Crystal; Symmetry; Case; Functional; Mean atomic volume [Å³ per atom]; expt.
In2Al3As2Sb3; R3m, #160; -1.5% (0001) biaxial strain; r2SCAN meta-GGA; 28.4; -
SnPb3Ge4; P3m1, #156; -; r2SCAN meta-GGA; 31.0; -
AgHg2AlTe4; I-42m, #121; external pressure of 1.5 GPa; PET-OMat-S (machine-learned potential); 32.8; -
Li2BaAsP; I4mm; -; r2SCAN meta-GGA; 21.0; -
MgCd3Te4; P3m1, #156; -; B3PW91; 35.2; -
YOI (yttrium oxyiodide); R-3m, #166; -; HSE06+D3(BJ); 22.4; -
CaNiN (calcium nickel nitride); P42/mmc, #131; -; WC; 14.4; volume = 14.98 Å³/atom (diffraction)
Zr3Zn; Pm-3n, #223; -; DFT (PBEsol); 19.9; -
SrCuIn2Ge; I4mm, #107; -; r²SCAN+SOC; 22.9; -
Ti2TaW3; Cmmm, #65; -; EAM (force field); 16.7; -
Al2NP; P3m1; at 5 GPa; r2SCAN meta-GGA; 14.4; -
Ca2RhAgN; P4/mmm, #123; -; DFT (PBEsol); 18.6; -
Mg2Si2PSb3; C2, #5; -; r2SCAN meta-GGA; 27.5; -
Al (aluminum); R-3m, #166; -; MACE-MPA-0 (machine-learned potential); 16.5; Al (Fm-3m): volume = 16.41 Å³/atom (diffraction)
CaIn2O4; Fd-3m; -; HSE06 hybrid DFT; 14.2; -
GeZr4S3Se7; P3m1; -; HSE06+D3(BJ); 22.5; -